First-principles data

Ba3Ho2P4S16 (Pbcn) by BEEF-vdW → lattice constant a 19.490 angstrom, lattice parameter b 10.450 angstrom, c-axis length 12.809 angstrom; vs measured: a = 19.088, b = 10.248, c = 12.565 Å (293 K, diffraction, on the paper's own axes)
YNiGe₃ (Cmmm) by HSEsol → lattice constant a 4.015 angstrom, lattice parameter b 21.335 angstrom, c-axis length 4.032 angstrom; vs measured: a = 4.06, b = 21.529, c = 4.063 Å (SmNiGe3-type orthorhombic, powder XRD, on the paper's own axes)
β-NaBH₄ (P4₂/nmc) by revTPSS → lattice constant a 4.324 angstrom, c-axis length 5.815 angstrom; vs measured: a = 4.332 Å (low-temperature tetragonal, below 190 K, X-ray diffraction)
orthorhombic LiCuVO₄ by HSEsol → lattice constant a 5.582 angstrom, lattice parameter b 5.709 angstrom, c-axis length 8.688 angstrom; vs measured: a = 5.662, b = 5.809, c = 8.758 Å (diffraction, on the paper's own axes)
pyrite-type SiP₂ (Pa3̄) by r²SCANh → lattice constant a 5.709 angstrom; vs measured: a = 5.705 Å (pyrite)
Na₂IrO₃ (C2/m) by DFT (LDA) → lattice constant a 5.399 angstrom, lattice parameter b 9.305 angstrom, c-axis length 5.448 angstrom, unit cell parameter beta 109.62 deg; vs measured: a = 5.43, b = 9.4, c = 5.61 Å (single crystal, single-crystal XRD, on the paper's own axes)
calcite-type ZnCO₃ by BLYP → lattice constant a 4.752 angstrom, c-axis length 15.484 angstrom; vs measured: a = 4.653, c = 15.026 Å (smithsonite)
Tl2Hg3S4 (C2/c) by DFT-PBEsol → lattice constant a 11.507 angstrom, lattice parameter b 6.687 angstrom, c-axis length 12.959 angstrom, unit cell parameter beta 114.79 deg